Simulation summary

According to MACE-MPA-0 (machine-learned potential), ScGa3B4O12 (R32) (remark: without LO-TO splitting) has a highest zone-center phonon frequency of 1276 cm-1.
According to r2SCAN+rVV10, BiGe2SbTe5 (R3m) (remark: doubtful: the gap is so narrow that the bands may be inverted) has a mean electron effective mass of 0.19 m_e.
According to PBEsol, rhombohedral BaO3Ti (R3m) (biaxial ε_∥ = +1.5%, (0001) plane) (remark: without LO-TO splitting) has a highest zone-center phonon frequency of 512 cm-1. As measured, unstrained BaO3Ti (R3m) has a highest zone-centre phonon of 522 cm⁻¹ (single crystal, Raman scattering).
At the PBE level, Al2AsP (R3m) shows a hole mass (harmonic mean over directions) of 0.277 m_e, a shear modulus (Hill average) of 43.32 GPa, a Young's modulus (Hill average) of 108.9 GPa, an elastic constant C11 of 140.4 GPa and an elastic constant C12 of 46.06 GPa.
According to PET-OMat-S (machine-learned potential), AgFeH6K2 (P4/mmm) has a formation energy of 0.01 eV/atom.
According to LDA, bcc Fe (Im-3m) has a net magnetic moment of 2.03 μB/atom. As measured, Fe (Im-3m) has a saturation moment per atom of 2.2 μB (bulk).
According to PET-OMAD-S (machine-learned potential), Mo2SSeTe2 (P3m1) (remark: doubtful: it includes the strain energy of another functional's geometry) has a formation energy of -0.50 eV/atom.
At the PBE+D3 level, Ga4SeS3 (P3m1) (+1.5% biaxial strain in the (0001) plane) shows a hole mass (harmonic mean over directions) of 0.310 m_e.
At the PBE level, O4RuTi (Cmmm) shows a longest distance from O to its first shell of neighbours of 2.009 Å.
At the PBEsol level, CuKN2Ti (P-4m2) (biaxial ε_∥ = +1%, (001) plane) shows a lattice constant a of 3.595 Å, a lattice constant c of 6.116 Å, a density of 3.750 g/cm³, a mean distance to the nearest neighbour of 2.175 Å, a shortest distance from Cu to its first shell of neighbours of 2.021 Å and a longest distance from Cu to its first shell of neighbours of 2.021 Å.
According to LDA, cubic CTa has a volume of 10.8 Å³/atom. In the lab, it shows a volume of 11.04 Å³/atom (diffraction).
According to PBEsol, O8TaW2 (Amm2) (+0.8% uniaxial strain parallel to [010]) has a lattice constant a of 3.804 Å, a lattice constant b of 6.599 Å, a lattice constant c of 10.23 Å, a density of 8.748 g/cm³, a mean distance to the nearest neighbour of 1.912 Å and a shortest distance from O to its first shell of neighbours of 1.889 Å.
At the PBE level, CoNiSi4 (P4/mmm) (-1% uniaxial strain parallel to [001]) shows a mean transverse strain of 0.395 %.
At the GW (G0W0@PBE) level, GaMgO4Sc (R3m) (+4.5% uniaxial strain parallel to [0001]) shows a calculated band gap of 4.57 eV.
According to PBEsol, Pt2LiIn (P4/mmm) has a density of states within about 0.2 eV of the Fermi level of 0.305 states/eV per atom, a mean Fermi velocity of 8.068 10⁵ m/s, a shear modulus (Hill average) of 63.86 GPa, a Young's modulus (Hill average) of 168.1 GPa, an elastic constant C11 of 214.4 GPa and an elastic constant C12 of 124.2 GPa.
According to PBEsol, CuZr2 (C2/m) (biaxial ε_∥ = -1.2%, (010) plane) has a density of states within about 0.2 eV of the Fermi level of 0.994 states/eV per atom, an energy relative to the unstrained cell of 2.727 meV/atom and a mean in-plane stress, positive in tension of -2.006 GPa.
At the r2SCAN level, CaNb2O6 (Fm-3m) shows a Poisson's ratio (Hill average) of 0.285, a longitudinal speed of sound in a polycrystal of 8.948 km/s, a transverse speed of sound in a polycrystal of 4.910 km/s and an elastic Debye temperature of 677.4 K.
At the r2SCAN level, AlB2-type B2V (P6/mmm) shows a density of states within about 0.2 eV of the Fermi level of 0.380 states/eV per atom and a mean Fermi velocity of 5.137 10⁵ m/s.
At the PBEsol level, Cu3MgO4 (P-43m) (at p = 16 GPa) shows a net magnetic moment of 0.00 μB/atom.
According to r2SCAN+rVV10, CdPbTi2 (Pmmm) (biaxial ε_∥ = -1.5%, (001) plane) has a density of states within about 0.2 eV of the Fermi level of 0.707 states/eV per atom, a mean Fermi velocity of 3.343 10⁵ m/s, an energy relative to the unstrained cell of 5.322 meV/atom and a mean in-plane stress, positive in tension of -2.966 GPa.
According to r2SCAN, Bi2ClO4Y (P4/mmm) (+2.25% (110) biaxial strain, out-of-plane dimension fixed) has a calculated smallest direct gap of 2.074 eV.
At the PW91 level, a sheet of SnPtS4 (+1% biaxial strain in its plane) shows an electron affinity of 4.97 eV.
At the r2SCAN level, CoMnNi3Pt3 (P-4m2) (-2.25% (001) biaxial strain, out-of-plane dimension fixed) shows a calculated band gap of 0.00 eV.
According to PBEsol, CSiSn (Cm) (remark: doubtful: it includes the strain energy of another functional's geometry) has a formation energy of 0.42 eV/atom.